DFT results

compound & symmetry & system & functional & remark & result & expt. \\
\hline
Cu$_{2}$CdSnSeTe$_{3}$ & Cm, no. 8 & uniaxial [010] strain of -1.5% & HISS & - & calculated band gap 1.09 eV & - \\
CaSiTeO$_{6}$ & P$\bar{6}$c2, no. 188 & - & r²SCAN & - & lowest ω$_{opt}$(Γ) (< 0 if imaginary) 62.83 cm⁻¹; mean high-frequency relative permittivity 3.196; isotropically averaged refractive index n(λ → ∞) 1.788; optical birefringence (extraordinary minus ordinary) -0.148 & - \\
L12 Pt3In & Pm-3m & +1.2% uniaxial strain along [001] & WC & - & near-Fermi-level density of states (DOS, window half-width ≈ 0.2 eV) 0.774 states/eV per atom; average Fermi velocity 3.858 10⁵ m/s & - \\
TiCr$_{2}$ & Fd$\bar{3}$m, no. 227 & -3% (001) biaxial strain & HSE & - & calculated band gap 0.00 eV & - \\
Cu$_{2}$CdGeS$_{2}$Te$_{2}$ & Fmm2, no. 42 & - & SevenNet-l3i5 (machine-learned potential) & - & formation enthalpy -0.26 eV/atom & - \\
V3Te & Pm-3n & - & r²SCAN & - & formation enthalpy -0.19 eV/atom & - \\
KNa$_{2}$Au$_{3}$P$_{2}$ & R$\bar{3}$m, no. 166 & [1$\bar{1}$00]–[0001] shear strain: +1.5% & r2SCAN+SOC & - & strain energy 0.291 meV atom⁻¹; shear component of the stress tensor 0.271 GPa & - \\
Ca$_{3}$AlN$_{3}$ & P4/mmm, no. 123 & uniaxial [001] strain of +1% & HSE & - & near-Fermi-level density of states (DOS, window half-width ≈ 0.2 eV) 0.132 states/eV per atom; strain energy 0.629 meV atom⁻¹; applied uniaxial stress (σ > 0 for tension) 1.222 GPa & - \\
hcp Au & P63/mmc & +1% uniaxial strain along [11-20] & SevenNet-0 (machine-learned potential) & without LO-TO splitting & maximum zone-center phonon frequency (no LO-TO splitting) 111 cm⁻¹ & - \\
PbSn5Se6 & C2/m & +3.6% shear strain between [001] and [010] & HSE & - & calculated band gap 0.00 eV & - \\
yttrium orthoniobate & P2/c, no. 13 & - & MACE-MPA-0+D3(BJ) (machine-learned potential) & - & V/N 12.5 Å3/atom & YNbO4 (C2/c): volume = 12.22 Å³/atom (diffraction) \\
K$_{2}$Ag$_{2}$ThS$_{4}$ & C2/m, no. 12 & - & r²SCAN & - & lowest ω$_{opt}$(Γ) (< 0 if imaginary) 56.97 cm⁻¹ & - \\
Li$_{4}$AgI$_{5}$ & R3m, no. 160 & - & GGA-PBEsol & without LO-TO splitting & maximum zone-center phonon frequency (no LO-TO splitting) 321 cm⁻¹ & - \\
Nb$_{3}$AlC & Pm$\bar{3}$m, no. 221 & - & PET-OMat-S (machine-learned potential) & - & formation enthalpy -0.20 eV/atom & - \\
NiCu$_{2}$ & P$\bar{3}$m1, no. 164 & uniaxial [11$\bar{2}$0] strain of +0.75% & HSE & - & lowest ω$_{opt}$(Γ) (< 0 if imaginary) 99.38 cm⁻¹ & - \\
Y2Ag2Se3S & Cm & at 6 GPa & r²SCAN & - & a-axis lattice constant 13.84 Å; cell parameter along the b axis 4.078 Å; unit-cell edge length c 6.822 Å; density ρ 6.081 g/cm^3; mean nearest-neighbour (NN) spacing 2.589 Å; shortest Y–neighbor distance in the first coordination shell 2.698 Å & - \\
indium gallium zinc oxide & R3m, no. 160 & uniaxial [11$\bar{2}$0] strain of -3% & optPBE-vdW & - & calculated smallest valence-to-conduction band gap at the same k-point 1.061 eV & unstrained InGaZnO4 (R-3m): band gap = 3.5 eV (single crystal) \\
SnPb$_{2}$ZnSeTe$_{3}$ & Pm, no. 6 & - & GGA-PBEsol & - & V/N 30.5 Å3/atom & - \\
Pb$_{2}$Ge$_{3}$C & Cm, no. 8 & at 2 GPa & MACE-MPA-0 (machine-learned potential) & - & V/N 23.4 Å3/atom & - \\
InAl$_{3}$P$_{2}$As$_{2}$ & Pmm2, no. 25 & - & DFT-LDA & - & V/N 22.4 Å3/atom & - \\
FeRh$_{2}$In & P4/mmm, no. 123 & at 12 GPa & SCAN & - & near-Fermi-level density of states (DOS, window half-width ≈ 0.2 eV) 0.573 states/eV per atom; average Fermi velocity 3.304 10⁵ m/s; spin polarization P close to the Fermi level -45.74 %; maximum local spin moment 3.348 Bohr magnetons & - \\
BaNiO3 & P63mc & +1% biaxial strain in the (0001) plane & GGA-PBEsol & - & ε$_{zz}$ (z normal to the (0001) plane) -0.253 % & - \\
Sn$_{3}$PbGe$_{4}$Si$_{4}$ & P1, no. 1 & - & r²SCAN & - & near-Fermi-level density of states (DOS, window half-width ≈ 0.4 eV) 0.054 states/eV per atom; Γ-point frequency of the computational cell's topmost phonon branch 423.0 cm⁻¹; SnGeSi–PbGeSi mixing energy (C2/m endmembers as reference) 4.067 meV atom⁻¹ & - \\
SrHfCoAs$_{2}$ & I$\bar{4}$m2, no. 119 & - & GGA-PBEsol & - & elastic stiffness constant C$_{13}$ 47.58 GPa; elastic stiffness constant C$_{33}$ 93.82 GPa; elastic stiffness constant C$_{44}$ 25.82 GPa; maximum local spin moment 1.040 Bohr magnetons; Poisson's ratio from the Hill-averaged bulk and shear moduli 0.321; longitudinal wave speed c$_{L}$ in a polycrystal 3.789 km/s & - \\
Cd$_{5}$S$_{2}$SeTe$_{2}$ & R3m, no. 160 & - & Stillinger-Weber (force field) & - & elastic stiffness constant C$_{44}$ 25.67 GPa; Poisson's ratio from the Hill-averaged bulk and shear moduli 0.271; longitudinal wave speed c$_{L}$ in a polycrystal 3.920 km/s; S-wave velocity of the polycrystalline material 2.197 km/s; θ$_{D}$^el 237.4 K & - \\
KBiSTe & R3m & - & r²SCAN & - & CBM effective mass 0.20 m0 & - \\
Sr$_{4}$AlGa$_{3}$O$_{10}$ & Fmm2, no. 42 & - & MACE-MPA-0 (machine-learned potential) & without LO-TO splitting & maximum zone-center phonon frequency (no LO-TO splitting) 698 cm⁻¹ & - \\
Li$_{2}$CoSnS$_{4}$ & I$\bar{4}$2m, no. 121 & - & PBEsol+DMFT & - & maximum long-time d-shell magnetic moment in the paramagnetic phase 2.807 Bohr magnetons; max. d-shell μ$_{inst}$ 2.853 Bohr magnetons & - \\
GaAl$_{2}$P$_{2}$Sb & I$\bar{4}$m2, no. 119 & uniaxial [001] strain of -1.2% & rSCAN & - & V/N 23.0 Å3/atom & - \\
W$_{2}$Ru$_{3}$Pt$_{3}$ & P$\bar{6}$m2, no. 187 & - & r²SCAN & - & formation enthalpy -0.18 eV/atom & - \\
ZrVS$_{4}$ & Cm, no. 8 & - & rVV10 & - & formation enthalpy -1.18 eV/atom & - \\
Na$_{2}$CdSiS$_{3}$Te & Cm, no. 8 & - & HSE & - & calculated smallest valence-to-conduction band gap at the same k-point 2.628 eV & - \\